Simulation summary

GGA-PBEsol gives Ga3AlB3N7 [R3m, rhombohedral] a Voigt–Reuss–Hill shear modulus of 115.0 GPa, a Hill Young's modulus EH of 296.7 GPa, an elastic stiffness c11 of 355.8 GPa and an elastic stiffness c12 of 188.0 GPa.

PET-OMAD-S (machine-learned potential) gives CaPdAgSi2 [I-4m2, tetragonal] a Voigt–Reuss–Hill shear modulus of 41.95 GPa, a Hill Young's modulus EH of 110.3 GPa, an elastic stiffness c11 of 149.4 GPa, an elastic stiffness c12 of 53.11 GPa, an elastic stiffness c13 of 83.64 GPa and an elastic stiffness c33 of 161.9 GPa.

PET-OMat-S (machine-learned potential) predicts that KAlS2 [C2/c, monoclinic] has a Voigt–Reuss–Hill shear modulus of 8.98 GPa, a Hill Young's modulus EH of 22.55 GPa, a Poisson's ratio (Voigt–Reuss–Hill average) of 0.256, a longitudinal acoustic velocity (polycrystalline average) of 3.758 km/s, a transverse sound velocity vt of the polycrystalline aggregate of 2.153 km/s and a θD from the mean sound velocity of 234.8 K.

PET-OMAD-S (machine-learned potential) predicts that Ag2GeSiS4 [Pmn2_1, orthorhombic] has a Voigt–Reuss–Hill shear modulus of 15.70 GPa, a Hill Young's modulus EH of 42.54 GPa, a Poisson's ratio (Voigt–Reuss–Hill average) of 0.355, a longitudinal acoustic velocity (polycrystalline average) of 3.994 km/s, a transverse sound velocity vt of the polycrystalline aggregate of 1.893 km/s and a θD from the mean sound velocity of 229.6 K.

SevenNet-l3i5 (machine-learned potential) predicts that CuO [Fm-3m] has a Voigt–Reuss–Hill shear modulus of 36.07 GPa, a Hill Young's modulus EH of 101.1 GPa, an elastic stiffness c11 of 190.9 GPa, an elastic stiffness c12 of 162.4 GPa, an elastic stiffness c44 of 65.88 GPa and a Poisson's ratio (Voigt–Reuss–Hill average) of 0.402. In experiments on CuO (C2/c), the shear modulus is 47 GPa (polycrystal, measured elastic data extrapolated to full density), the Young's modulus is 125 GPa (polycrystal, measured elastic data extrapolated to full density) and the Poisson's ratio is 0.31 (polycrystal, measured elastic data extrapolated to full density).

MACE-MPA-0 (machine-learned potential) gives Sr4Pb4Si3Ge [Pm, monoclinic] a Voigt–Reuss–Hill shear modulus of 11.52 GPa, a Hill Young's modulus EH of 31.47 GPa, a Γ-point frequency of the computational cell's topmost phonon branch of 186.9 cm⁻¹, a mixing energy relative to SrPbSi and SrPbGe in the Pnma structure of -0.727 meV per atom, a Poisson's ratio (Voigt–Reuss–Hill average) of 0.366 and a longitudinal acoustic velocity (polycrystalline average) of 2.923 km/s.

EAM (force field) gives ZrTi3Pd12 [P-3m1] a Voigt–Reuss–Hill shear modulus of 32.69 GPa, a Hill Young's modulus EH of 91.09 GPa, a Γ-point frequency of the computational cell's topmost phonon branch of 243.0 cm⁻¹, a mixing energy relative to TiPd3 and ZrPd3 in the P63/mmc structure of -5.013 meV per atom, a Poisson's ratio (Voigt–Reuss–Hill average) of 0.393 and a longitudinal acoustic velocity (polycrystalline average) of 4.367 km/s.

HSE predicts that K5AuO2Te [P4/mmm, tetragonal] has a Voigt–Reuss–Hill shear modulus of 11.39 GPa, a Hill Young's modulus EH of 29.48 GPa, an elastic stiffness c11 of 42.86 GPa, an elastic stiffness c12 of 8.76 GPa, an elastic stiffness c13 of 15.41 GPa and an elastic stiffness c33 of 53.44 GPa.

PET-MAD-S 1.6 (machine-learned potential) predicts that PtAuAgZn [P4mm] has a Voigt–Reuss–Hill shear modulus of 37.73 GPa, a Hill Young's modulus EH of 102.8 GPa, an elastic stiffness c11 of 183.5 GPa, an elastic stiffness c12 of 88.07 GPa, an elastic stiffness c13 of 108.7 GPa and an elastic stiffness c33 of 145.9 GPa.

PET-MAD-S 1.6 (machine-learned potential) gives Sc8Te3Se5 [Imm2, orthorhombic] a Voigt–Reuss–Hill shear modulus of 40.21 GPa, a Hill Young's modulus EH of 102.9 GPa, a Γ-point frequency of the computational cell's topmost phonon branch of 249.8 cm⁻¹, a mixing energy relative to ScTe and ScSe in the P63/mmc structure of 43.55 meV per atom, a Poisson's ratio (Voigt–Reuss–Hill average) of 0.280 and a longitudinal acoustic velocity (polycrystalline average) of 4.980 km/s.

MACE-MPA-0 (machine-learned potential) gives TiRh2Si [I4/mmm, tetragonal] a Voigt–Reuss–Hill shear modulus of 66.88 GPa, a Hill Young's modulus EH of 182.3 GPa, an elastic stiffness c11 of 269.0 GPa, an elastic stiffness c12 of 226.1 GPa, an elastic stiffness c13 of 168.6 GPa and an elastic stiffness c33 of 333.6 GPa.

MACE-MPA-0 (machine-learned potential) gives Sr5Si4 [C2/m, monoclinic] a Voigt–Reuss–Hill shear modulus of 24.41 GPa, a Hill Young's modulus EH of 60.42 GPa, a Poisson's ratio (Voigt–Reuss–Hill average) of 0.238, a longitudinal acoustic velocity (polycrystalline average) of 4.530 km/s, a transverse sound velocity vt of the polycrystalline aggregate of 2.658 km/s and a θD from the mean sound velocity of 284.3 K.